Compound	Symmetry	Case	lab value	Functional	Remark	Volume [Å³/atom]
AuCa2CuN	P4/mmm	-	-	HSE	-	18.7
CdI2-type HfS2	-	+1% uniaxial deformation along [1-100]	-	MACE-MPA-0+D3(BJ) (machine-learned potential)	-	21.7
PdTa3	Cmmm	-	-	LAK	-	18.0
BaN4SrTi2	I-4	-	-	optB88-vdW	-	16.7
Li2Hg2PSb	R3m	-	-	TM	-	21.4
PS	C2/c	pressure: 4 GPa	PS (C2/c) at ambient pressure: volume = 23.57 Å³/atom (diffraction)	r2SCAN+D3(BJ)	-	19.4
Cu2SnY2	P2/m	-	-	GAM	doubtful: it relaxed to a cell whose proportions differ from the given one's by over 8%	21.9
ZrSiC2	P63mc	-2.25% biaxial strain in the (0001) plane	-	HSE	-	12.8
BrCsI3PbRb	Imm2	-	-	optB88-vdW	-	50.5
Al8CoNi2Pt	C2/m	-	-	HSE	-	13.6
Cd3ZnS4	P-43m	at 3 GPa	-	GGA-PBEsol	-	22.3
W3Ta8Mo	Immm	at 8 GPa	-	PET-OMAD-S (machine-learned potential)	-	16.3
Ag2AlF6Na	R-3	-	-	PET-MAD-S 1.6+D3(BJ) (machine-learned potential)	-	12.1
Al2InP3	I-4m2	(001) in-plane biaxial strain of -1%	-	r²SCAN	-	21.9
GaMoO4F	P4/nmm	at 12 GPa	-	r²SCAN	-	11.9
Ba2CuO3	Immm	(001) in-plane biaxial strain of -1.5%	-	HSE	-	16.7
GeHfO8Pb2	Cmm2	-	-	GGA-PBEsol	-	12.4
Cu2S2SiTe2Zn	C2	(001) in-plane biaxial strain of +0.75%	-	HSE	-	22.4
C2Hf4PSi	P-6m2	-	-	r²SCAN	-	15.3
BaSr3Ni4Si4	I4mm	+2.25% biaxial strain in the (100) plane	-	GGA-PBEsol	-	24.0
AgAuCaMgZn	C222_1	-	-	GGA-PBEsol	-	20.7
AsCl4Sb3Te4	Cm	(001) in-plane biaxial strain of -1%	-	rVV10	-	31.2
AgTi2As3	P-4m2	-	-	GGA-PBEsol	-	16.8
CaCuSnZn2	Fmm2	-	-	r²SCAN	doubtful: it relaxed to a cell whose proportions differ from the given one's by over 8%	19.9